DFT results

Crystal & Space group & Case & Method & Remark & Result & measured \\
\hline
Pd$_3$Rb$_2$Se$_4$ & Fddd & temperature: 300 & Boltzmann equation in PET-MAD, on a structure that the potential relaxed and DFT didn't & - & κ$_C$/(κ$_P$ + κ$_C$) at 300 K (phonon BTE, ML potential) 10 %; MLIP-BTE ratio of four-phonon to total scattering for heat-conducting modes at T = 300 K 17 %; phonon mean free path at 50% cumulative lattice thermal conductivity at 300 K (BTE, machine-learning potential) 7.5 nm & - \\
K$_3$B$_6$O$_{10}$Cl & R3m & - & r2SCAN meta-GGA & - & volume per atom 13.0 Å^3/atom & volume 12.91 Å³/atom (293 K, diffraction) \\
Li2MgPt & F-43m & - & r²SCAN, for the best-conducting or the mean polarisation & - & lowest plasmon excitation energy (polarization-averaged or polarized along the best-conducting direction) 7.09 eV & - \\
RbIO$_2$F$_2$ & Pca2$_1$ & - & r²SCAN+rVV10 & - & D$_{calc}$ 4.35 g/cm³; energy above the lowest-energy combination of other phases 5 meV per atom; cohesive energy of the solid 3.22 eV per atom & - \\
Zr$_5$Ba$_5$Ge$_2$S$_{19}$ & C2/m & - & r²SCAN+rVV10 & - & min. optical phonon freq. (Γ point) 9 1/cm; maximum zone-center phonon frequency with LO-TO splitting 446 1/cm; average polar-mode frequency ⟨ω⟩ 23 1/cm & - \\
Pt2In3Ga & P42/mcm & - & r²SCAN+rVV10 & - & magnetic moment per atom 0.00 μ_B/atom & - \\
Hg6GeSe & P3m1 & - & r²SCAN+rVV10 & - & flat-surface solar absorptance 46 %; quasi-static Q$_{LSPR}$ (−ε$_1$/ε$_2$) at 633 nm 0.11; reflectance at 633 nm 49 % & - \\
Cs2GeS3 & C2/m & - & r²SCAN+rVV10 & - & magnetic moment per atom 0.00 μ_B/atom & - \\
CaRbI$_3$ & Cmcm & - & r2SCAN meta-GGA & - & Wigner coherence term as a fraction of the total lattice thermal conductivity at 300 K (r2SCAN, Boltzmann transport) 17 %; κ$_L$ anisotropy (max/min) at 300 K from the r²SCAN phonon BTE 2.40; r2SCAN BTE 4ph share of heat-carrying phonon scattering at T = 300 K 23 % & - \\
Y2Sc2Ge2C & I4/mmm & - & DFT (PBEsol) & - & formation energy -0.93 eV per atom & - \\
GeSiS$_4$ & P$\bar{4}$2c & - & r²SCAN+D4 & - & magnetic moment per atom 0.00 μ_B/atom & - \\
SnMgN$_2$ & Pmc2$_1$ & - & HSE06 hybrid DFT & - & calculated band gap E$_g$ 2.17 eV & SnMgN2 (alloy, Fm-3m): band gap 2.3 eV \\
L12 Pd$_3$Fe & - & - & r²SCAN, from the Fermi surface & - & mean intraband plasma frequency 5.62 eV & - \\
In$_5$IrYb & P4/mmm & - & linear response in PBEsol & - & dimensionless e-ph coupling constant 0.23 & - \\
NiAs-type MnSe & P6$_3$/mmc & - & r²SCAN, averaged at 300 K & - & average effective mass of holes 0.39 mₑ & - \\
Nd$_2$SbTe$_3$ & Pccm & - & r²SCAN+rVV10 & - & volume per atom 30.1 Å^3/atom & - \\
TlNa$_3$F$_6$ & R3 & gap: own, wavelength: 589, thickness: 500 & r2SCAN meta-GGA & - & calculated absorption onset offset E$_{onset}$ − E$_g$ 0.42 eV; calculated Kane energy at the minimum direct band gap 0.04 eV; difference in optical absorption threshold between polarizations 0.07 eV; absorption coefficient at 589 nm 0.00 per μm; photovoltaic efficiency limit for an absorber thickness of 500 nm 0.0 %; index of refraction n for 589 nm light 1.51 & - \\
rhombohedral B$_2$HfO$_6$Sr & R$\bar{3}$, #148 & temperature: 300 & Boltzmann equation in r²SCAN & - & average κ$_L$ (r2SCAN, 300 K) 5.14 W m⁻¹ K⁻¹ & - \\
HfBr$_3$ & P6$_3$/mcm & - & r2SCAN meta-GGA & - & width of the transparency window above the lowest plasmon 2.44 eV; hyperbolic bandwidth 1.81 eV; CIELAB chroma C*$_{ab}$ 31; CIE 1976 lightness (L*) 48; redness (a*) 26; colour coordinate b* 16 & - \\
Al$_5$CoZr & P4/mmm & - & DFT (PBEsol) & - & formation energy -0.50 eV per atom & - \\
Te$_2$O$_3$F$_2$ & P$\bar{1}$ & - & r²SCAN+D4 & without LO-TO splitting & highest optical phonon frequency at Γ 736 1/cm & - \\
Lu$_2$CBi & P6$_3$/mmc & - & r²SCAN+rVV10 & - & D$_{calc}$ 11.50 g/cm³; energy above the lowest-energy combination of other phases -40 meV per atom; cohesive energy of the solid 5.64 eV per atom; D(E$_F$) 0.23 per eV per atom & - \\
BeNa$_2$Se$_2$ & Ibam & - & r²SCAN+rVV10 & - & lowest optic-mode frequency ω$_{opt}$,min 81 1/cm; maximum zone-center phonon frequency with LO-TO splitting 506 1/cm; total width of the hyperbolic bands 191 1/cm & - \\
InHoNdLi & F$\bar{4}$3m & - & r2SCAN meta-GGA & - & volume per atom 27.0 Å^3/atom & - \\